First-principles data

formula; space group; method; average volume per atom [Å3/atom]; measured
nowackiite (As4Cu6S12Zn3); -; DFT (r2SCAN); 19.0; -
double perovskite LiO6OsSm2; -; DFT (r2SCAN); 11.8; -
InS4ScZn; Imma; DFT (r2SCAN); 21.1; -
BaHfO6SnSr; F-43m; DFT (r2SCAN); 14.0; -
IrO7P2; P-1; DFT (r2SCAN); 12.6; -
N2O3Zr3; Cmcm; DFT (r2SCAN); 14.3; -
Cl9Rb3Sc2; R-3c; r²SCAN+rVV10; 27.2; -
BiS2Tl; R-3m; r²SCAN+rVV10; 26.8; volume 26.59 Å³/atom (295 K, diffraction)
Ag3CrF6; R-3c; r²SCAN+U; 14.5; -
BiNO5Sr; Cm; DFT (r2SCAN); 15.0; -
H9InN2O8P2; Fdd2; DFT (r2SCAN); 8.9; volume 8.87 Å³/atom (295 K, diffraction)
BaCuO3Sr; C2/m; DFT (r2SCAN); 15.7; -
O9Sc4Sr3; R3; DFT (r2SCAN); 13.7; -
NbVO4; Cmm2; r²SCAN+U; 11.1; -
O2S3Sb2Sr2; C2/m; DFT (r2SCAN); 22.0; -
N4Nb3Ti; Pm-3m; DFT (r2SCAN); 10.5; -